At the r2SCAN+rVV10 level, C<sub>28</sub>H<sub>36</sub>N<sub>2</sub> (space group P-1, no. 2) shows a computed direct gap E<sub>g</sub>^dir of 4.47 eV.
At the DFT (r2SCAN) level, Heusler Ru<sub>2</sub>MnSn shows a largest local spin moment inside an integration sphere of 3.63 μB. Experiment gives it an ordered moment of 3.4 μB (for Mn, 15 K, neutron powder diffraction).
At the DFT (r2SCAN) level, Ba<sub>3</sub>MgZn<sub>7</sub> (space group Cmcm, no. 63) shows a volume of 27.4 Å^3/atom.
At the r2SCAN+rVV10 level, C<sub>6</sub>H<sub>4</sub>Br<sub>2</sub>S (space group P2<sub>1</sub>/c, no. 14) shows a compression modulus of 11 GPa.
At the r2SCAN+rVV10 level, Na<sub>3</sub>CdIn<sub>3</sub>Cl<sub>8</sub> (space group R-3m, no. 166) shows an average QTAIM atomic volume of Na of 9.1 Å3, an average QTAIM atomic volume of Cd of 15.9 Å3, an average QTAIM atomic volume of In of 30.2 Å3 and an average QTAIM atomic volume of Cl of 32.5 Å3.
At the DFT (r2SCAN) level, SrEu<sub>2</sub>V<sub>2</sub>O<sub>8</sub> (space group R-3m, no. 166) shows an energy above the ground-state hull of 12 meV atom⁻¹, a cohesive energy of 6.06 eV per atom and a calculated density of 5.79 g/cm^3.
At the r2SCAN+rVV10 shifted to the HSE06 gap level, CsCdPuTe3 (space group Cmcm) shows a refractive index along the a axis at 589 nm of 2.80, a b-axis refractive index at 589 nm of 2.46 and a refractive index at 589 nm for light polarized along c of 2.76.
According to r2SCAN+rVV10 shifted to the HSE06 gap, C<sub>8</sub>H<sub>17</sub>ClF<sub>2</sub>N<sub>3</sub>O<sub>2</sub>P (space group P-1, no. 2) has a long-wavelength index of refraction of 1.57, an ε<sub>∞</sub> of 2.47, a n(589 nm) of 1.58, a long-wavelength refractive-index anisotropy of 0.057, a birefringence Δn at 589 nm of 0.061 and an Abbe number V<sub>d</sub> of 61.